Task: estimate the MACE-MPA-0 (machine-learned potential) result for Ti4MoCo (Cmmm).
Answer: softest optical mode frequency at q = 0 (negative if unstable) 125.6 cm-1

Q: What does HSE give for Y6WO12 (R-3)?
A: The computed E_gap is 4.48 eV.

Q: What does r²SCAN give for Bi2S3 (R-3c)?
A: The Voigt–Reuss–Hill shear modulus is 9.45 GPa, the Young's modulus (Voigt–Reuss–Hill average) is 26.68 GPa, the elastic tensor component C11 is 56.59 GPa, the elastic tensor component C12 is 47.97 GPa and the elastic tensor component C13 is 44.50 GPa.
Measurements on Bi2S3 (Pnma) find a Young's modulus of 41.5 GPa.

Task: estimate the GGA-PBEsol result for HfSc2PdCu2Zn3 (Amm2) (+1.5% biaxial strain in the (001) plane).
Answer: electronic DOS in a window of about ±0.2 eV centered on the Fermi energy 0.764 states/eV per atom, strain energy 3.483 meV per atom and mean in-plane normal stress in the tension-positive convention 2.188 GPa

Task: estimate the GGA-PBEsol result for Ir3Sn4 (C2/m) (-3.6% strain applied along the [100] axis).
Answer: electronic DOS in a window of about ±0.2 eV centered on the Fermi energy 0.540 states/eV per atom, strain energy 11.43 meV per atom and σ (uniaxial, tension positive) -5.139 GPa

Task: estimate the r²SCAN result for cubic perovskite BaBiO3.
Answer: a-axis length 4.370 Å, crystal density 7.847 g/cm³ and ⟨dNN⟩ 2.366 Å
As measured, BaBiO3 (orthorhombic) has a density of 7.88 g/cm³.

Task: estimate the PET-MAD-S 1.6 (machine-learned potential) result for Pt3AgCu4 (Pmm2) (-2% strain applied along the [010] axis).
Answer: mean atomic volume 13.8 Å³/atom

Q: What does SCAN give for InAlO3 (R3c) (under biaxial strain of -1.5% in the (0001) plane, other dimensions fixed)?
A: The computed direct band gap is 3.254 eV.

Task: estimate the r²SCAN result for ZrNbGaC (P-3m1) (P3m1-type order, 0% pairs of dissimilar atoms).
Answer: mean atomic volume 15.7 Å³/atom

Task: estimate the r²SCAN result for Mo2Al3 (I4/mmm).
Answer: a-axis length 3.326 Å, lattice parameter c 13.79 Å, crystal density 5.940 g/cm³, ⟨dNN⟩ 2.635 Å, shortest bond length from Mo to its first coordination sphere 2.546 Å and distance from Mo to its farthest first-shell neighbor 2.919 Å

Task: estimate the SevenNet-l3i5 (machine-learned potential) result for Co2Ni2AgAl5 (P2/m) (remark: without LO-TO splitting).
Answer: ω_max(Γ) 355 cm-1

Task: estimate the sX-LDA result for C6H14F2N2O10Sn2 (P-1) (under 3 GPa).
Answer: computed direct band gap 3.381 eV and directionally averaged hole effective mass (harmonic mean) 2.029 m_e